cubic CoSe2 [Pa-3]
functional: PBEsol
volume: 16 Å³/atom
expt.: volume = 16.76 Å³/atom (diffraction)

BiMnAl$_{2}$O$_{6}$ [#146]
functional: PBE+U
volume: 11 Å³/atom

ScBi$_{2}$FeO$_{6}$ [#146]
functional: PBEsol
remark: not the ground state
volume: 13 Å³/atom

PdAu [R-3m], +1.6% biaxial strain in the (0001) plane
functional: PBEsol
volume: 16 Å³/atom

VSi3 [Pm-3n]
functional: SevenNet-l3i5 (machine-learned potential)
volume: 14 Å³/atom

Hf$_{2}$NbTi$_{3}$C$_{6}$ [#12]
functional: MACE-MPA-0 (machine-learned potential)
volume: 11 Å³/atom

Ti2Ag [I4/mmm], +2% biaxial strain in the (001) plane
functional: r²SCAN
volume: 17 Å³/atom

wurtzite InAs [#186]
functional: SevenNet-l3i5+D3(BJ) (machine-learned potential)
volume: 29 Å³/atom
expt.: InAs (F-43m): volume = 27.79 Å³/atom (diffraction)

CoB [#63], -1.2% uniaxial strain along [100]
functional: PBE
volume: 8 Å³/atom
expt.: unstrained CoB (Pnma): volume = 7.86 Å³/atom (diffraction)

WP [P63mc]
functional: r²SCAN
volume: 16 Å³/atom
expt.: WP (Pnma): volume = 14.39 Å³/atom (diffraction)

BAlNSb [#25], at 3 GPa
functional: PBEsol
volume: 14 Å³/atom

Pt$_{3}$Bi$_{2}$Se$_{2}$ [#199], +1% uniaxial strain along [110]
functional: SevenNet-0 (machine-learned potential)
volume: 23 Å³/atom

PtPd$_{4}$ [#166], +1% uniaxial strain along [0001]
functional: PET-OMat-S (machine-learned potential)
volume: 15 Å³/atom

TaNbO4 [P21/c], -0.5% biaxial strain in the (010) plane
functional: MACE-MPA-0 (machine-learned potential)
volume: 12 Å³/atom

ZrHfMo2Si4 [Pmm2]
functional: r²SCAN
volume: 16 Å³/atom

SnO$_{2}$ [#154]
functional: PW91
volume: 17 Å³/atom
expt.: SnO2 (P42/mnm): volume = 11.92 Å³/atom (diffraction)

FeMoPBi [#6]
functional: PET-OMat-S (machine-learned potential)
volume: 17 Å³/atom

ZrCS [#12], -1% biaxial strain in the (001) plane
functional: PBE
volume: 15 Å³/atom

AuSn2 [Fm-3m]
functional: revPBE
volume: 27 Å³/atom
expt.: AuSn2 (Pbca): volume = 23.88 Å³/atom (diffraction)

RuPt [#123]
functional: r2SCAN+rVV10
volume: 14 Å³/atom

ZrSiO$_{4}$ [#44]
functional: PBE
volume: 24 Å³/atom
expt.: ZrSiO4 (I41/amd): volume = 10.97 Å³/atom (diffraction)

SrPd2As2 [I4/mmm], at 2 GPa
functional: LDA
volume: 19 Å³/atom

dhcp Al, +1% biaxial strain in the (0001) plane
functional: PET-OMat-S (machine-learned potential)
volume: 17 Å³/atom
expt.: unstrained Al (Fm-3m): volume = 16.60 Å³/atom (diffraction)

HfWO$_{4}$ [#65]
functional: BLYP
volume: 13 Å³/atom